Formula	Symmetry	System	experimental value	Method	Remark	Result
D019 Mg₀.₂₅Cd₀.₇₅	P6₃/mmc	-	volume = 21.22 Å³/atom (diffraction)	PBEsol	-	mean atomic volume 20 A^3/atom
VTaSe₄	Cmmm	-	-	PBEsol	-	DOS within ~0.2 eV of E_F 0.724 states/eV per atom; spin polarisation in the vicinity of the Fermi level 68.75 %; largest on-site spin moment 1.553 μB
HfZrGe₂O₈	I4̄	Si(Ge) center (site 1 of 2), on 1 of 4 sublattice sites	-	rSCAN	-	calculated widest band gap in the vicinity of the Fermi level 4.512 eV; calculated energy gap between occupied and unoccupied states 4.512 eV
Ba₄FeNiO₈	Pc	V(O)× center (site 8 of 8), 28-atom host supercell	-	PBEsol	-	DOS within ~0.4 eV of E_F 0.291 states/eV per atom; spin polarisation in the vicinity of the Fermi level 0.05 %; total spin magnetic moment of the cell 13.45 μB; largest on-site spin moment 2.947 μB
Ga₂GeSiO₇ (010)	Cm	film 8.1 angstroms in thickness	-	LDA	-	conduction band minimum below the vacuum level 5.9 eV
stishovite (SiO₂)	-	(100) facet, film 10.6 angstroms in thickness	SiO2 (amorphous): ionisation energy = 9.4 eV	PBEsol	-	ionization energy 8.6 eV
LiAlS₂ (112̄0)	P3m1	film 5.6 angstroms in thickness	-	HSE06@PBE	-	conduction band minimum below the vacuum level 3.1 eV
HgBrI	P4̄m2	Cu(Hg) center (next to 4 Br), on 1 of 8 sublattice sites	-	PBEsol+D3(BJ)	doubtful: the moment doesn't fit the electron count, so bands are partly filled on this k-mesh	total spin magnetic moment of the cell 0.728 μB; largest on-site spin moment 0.277 μB
ZnSnO3	C2/m	(001) surface, 6.0 Å film	-	PBE	-	ionization energy 7.5 eV
NaSb	P2₁/c	V(Sb)× center (site 2 of 2), antimony-rich, 32 atoms/cell	-	PBEsol	-	defect formation energy 0.9 eV
TaMoCN	P3m1	V(Ta)× center, 36-atom host supercell	-	PBE	-	average outward movement of the atoms coordinating the defect site 0.083 Å; largest displacement magnitude among host-lattice atoms 0.211 Å
Ta₂O₃Se	P3m1	-	-	PBE+D3(BJ)	-	a 3.064 Å; length of lattice vector c 10.56 Å; mass density 9.457 g/cm3; average nearest-neighbor distance ⟨d_NN⟩ 2.175 Å; average distance d_avg from Ta to the 3 nearest atoms 2.092 Å